Calculations on a neutral H interstitial in In3AsSb2 (P-3m1, no. 164) (24-atom cell) with r2SCAN+rVV10 yield an electronic density of states near the Fermi level (within about 0.4 eV) of 0.398 states/eV per atom. With vdW-DF-C09, we obtain for Cd6Se3Te2S (Cm) (remark: doubtful: it includes the strain energy of another functional's geometry) a formation enthalpy of -0.5 eV per atom. Calculations on a neutral Nb interstitial in NbSnS3Se (P3m1) (24-atom cell, from the pure elements) with r2SCAN+rVV10 (remark: doubtful: it includes the strain energy of another functional's geometry) yield a formation energy E_f of 0.1 eV. Calculations on RuCoNiAl (F-43m, no. 216) with PBEsol yield a lowest ω_opt(Γ) (< 0 if imaginary) of 208.1 cm^-1. Calculations on TiSiO4 (Cmmm, no. 65) with PBEsol yield a mh* (harmonic average over directions) of 1.788 m0, a Voigt–Reuss–Hill shear modulus of 147.7 GPa, a Hill Young's modulus EH of 372.0 GPa, a VRH Poisson's ratio of 0.259 and an aggregate compressional wave velocity VP of 10.38 km s⁻¹. With r²SCAN, we obtain for a sheet of 6R-TaS2 (R3m) (1 layer) an electronic density of states near the Fermi level (within about 0.2 eV) of 0.472 states/eV per atom. Calculations on the (11-20) surface plane of InAlPAs (R3m, no. 160) (8.2 Å film) with PBEsol+D3 yield a theoretical VBM–CBM gap of 1.3 eV. Calculations on the (010) surface of Cu2GeSe3 (Cc) (11.7 Å film) with PBEsol yield a specific surface energy of 0.4 J m-2. With HSEsol, we obtain for an isolated sheet of tetradymite-type Bi2Te2Se (1 layer) a theoretical VBM–CBM gap of 1.3 eV. Measurements on bulk Bi2Te2Se (kawazulite, rhombohedral tetradymite-type, R-3m) find a band gap of 0.3 eV (single crystal, 295 K, infrared reflectance with Kramers-Kronig analysis). With PBE0@PBE, we obtain for a neutral N vacancy in a sheet of BN (under +1.6% of biaxial strain in its plane, 32-atom cell) an IP of 3.5 eV. With revPBE+D3(BJ), we obtain for a neutral vacancy on the Si sublattice (site 2 of 5) in ordered Si0.5Sn0.5 (Cm, no. 8) (30-atom cell) an electronic density of states near the Fermi level (within about 0.4 eV) of 0.220 states/eV per atom. With TPSS, we obtain for a substitutional In impurity at the Mg site in B4 MgO (1 in 18) (remark: doubtful: it includes the strain energy of another functional's geometry) a ΔE_sub of 4.1 eV. Calculations on an isolated sheet of Hf2Zr2Te3S2Se3 with HSE06 (remark: doubtful: the step to a band edge, which was taken from another method's bands, may not hold here) yield a theoretical VBM–CBM gap of 0.0 eV. With PBE, we obtain for a neutral Se vacancy (site 4 of 5) in Hf2Sn2S3Se5 (Pm) (24-atom cell, from the pure elements) (remark: doubtful: it includes the strain energy of another functional's geometry) a formation energy E_f of 1.4 eV. Calculations on Pt3SSe5 (Cm) with PBE+D3(BJ) yield an a of 11.59 Å, a unit cell dimension b of 3.740 Å, a lattice parameter c of 8.060 Å, a crystallographic density Dx of 9.634 g/cc, a mean distance to the closest neighbouring atom of 2.486 Å and a lattice parameter β (conventional cell) of 92.63 degrees. Calculations on a sheet of MoSSe (P63mc) (4 layers) with PET-MAD-S 1.6+D3(BJ) (machine-learned potential) yield a cleavage energy of 0.5 J m-2.